DFT results

| compound | symmetry | system | method | remark | result | measured |
|---|---|---|---|---|---|---|
| hexagonal Al₃PdNb₂ | P6₃/mmc | (101̄0)-oriented surface | RPBE | - | DFT (RPBE) adsorption energy for H* -0.71 eV; DFT (RPBE) adsorption energy for S* -2.65 eV; RPBE adsorption energy of H relative to that of S 1.93 eV | - |
| triclinic Pd₁₃Rh₂ | P1̄ | (1̄13)-oriented surface | RPBE | - | RPBE Ead(CO) -1.822 eV | - |
| cubic perovskite PaKO₃ | - | - | r²SCAN | - | shear modulus 68 GPa; Young modulus 176 GPa | - |
| monoclinic Ta₂S₃ | P2₁/m | (101̄)-oriented surface | r²SCAN | - | surface energy γ 0.2 J m-2 | - |
| monoclinic Bi₂Te₃ (bismuth(III) telluride) | C2/m | interstitial lithium (Liᵢ) | the study of a defect (r2SCAN+rVV10, against HSE06's band edges) | - | mid-gap defect formation energy in the most favourable chemical-potential limit 0.35 eV; interstitial E_f at EF = Eg/2 (elemental chemical potential) -1.54 eV | - |
| tetragonal SnCaSe₂ | P4/mmm | - | HSE06 | - | theoretical energy band gap 0.0 eV | - |
| BiAl2Se4 | P4/nnc | - | r2SCANh | - | theoretical energy band gap 3.1 eV | - |
| tetragonal V₂MgO₄ | I4₁/amd | - | r²SCAN | - | ρ 4.27 g/cc; formation energy ΔEcp relative to the most competing phases -24 meV per atom; cohesive energy 5.97 eV atom⁻¹ | V2MgO4 (magnesiocoulsonite, spinel, Fd-3m): density = 4.31 g/cm³ (natural mineral) |
| rhombohedral AlMg₃Sm₄ | R3̄m | (112̄0)-oriented surface | r²SCAN | on (11−20), with the saddle 0.15 eV below the gas | kinetic barrier to dissociative adsorption of H₂ gas with the r2SCAN meta-GGA 0 eV | - |
| triclinic Al₃Ca₃N₅ | P1̄ | (101̄)-oriented surface | G₀W₀@r2SCAN, with the vacuum from r2SCAN | - | ionization energy (G0W0) 4.37 eV; E_vac − E_CBM (G_0W_0) 0.07 eV | - |
| monoclinic Sr₃Ge₂Se₇ | P2₁/c | (102̄)-oriented surface | r2SCAN+rVV10 | - | surface energy γ 0.5 J m-2 | - |
| cubic ruthenium diselenide | - | - | r2SCAN+rVV10 | - | formation energy from the elements -0.6 eV atom⁻¹ | formation enthalpy = -160 kJ/mol (at 298 K, from decomposition pressures) |
| orthorhombic GaTb₃S₂ | Immm | (010)-oriented surface | r²SCAN | - | vacuum work function 3.3 eV | - |
| orthorhombic SnAu₂O₃ | P2₁2₁2₁ | - | r2SCAN, without spin-orbit coupling, over all directions | - | CBM effective mass 0.31 m₀ | - |
| orthorhombic Rb₂MnO₄ (rubidium manganate) | Pnma | - | r²SCAN | the magnetic order is undecided | net magnetization 0.1 μB per atom | - |
| In2AsTe3 | Immm | (110) surface | RPBE | - | vacuum work function 4.0 eV | - |
| NiIr3 | I4/mmm | - | r²SCAN | - | ρ 19.65 g/cc; formation energy ΔEcp relative to the most competing phases 18 meV per atom; cohesive energy 6.50 eV atom⁻¹; DOS(EF) 1.00 per eV per atom | - |
| tetragonal Ce₂O₂Te (cerium oxytelluride) | I4/mmm | - | r²SCAN | - | shear modulus 36 GPa; Young modulus 92 GPa | - |
| monoclinic GeSi₂Se₆ | C2/c | - | r2SCAN+rVV10 | - | formation energy from the elements -0.4 eV atom⁻¹ | - |
| rhombohedral Ba₂SbI | R3̄m | - | r2SCAN+rVV10 | - | net magnetization 0.0 μB per atom | - |
| Cu2Se3 | Fdd2 | - | r²SCAN | - | ρ 5.71 g/cc; formation energy ΔEcp relative to the most competing phases 99 meV per atom; cohesive energy 3.14 eV atom⁻¹; DOS(EF) 0.35 per eV per atom | - |
| monoclinic BeAg₂SiS₄ | Pc | - | HSE06 | - | theoretical minimum vertical gap between the valence and conduction bands 3.58 eV; theoretical Eg (with SOC) 3.54 eV | - |
| wurtz-stannite CdAg₂SiS₄ | - | - | G0W0 with spin-orbit coupling | - | theoretical energy band gap 2.4 eV | band gap = 2.56 eV (powder, diffuse reflectance) |
| orthorhombic aluminum molybdate | - | zinc on the aluminum site (Zn_Al) | r2SCAN, against HSE06's band edges | - | acceptor ionization energy 1.15 eV; trap depth of the deepest defect level, relative to the nearest band edge 1.15 eV | - |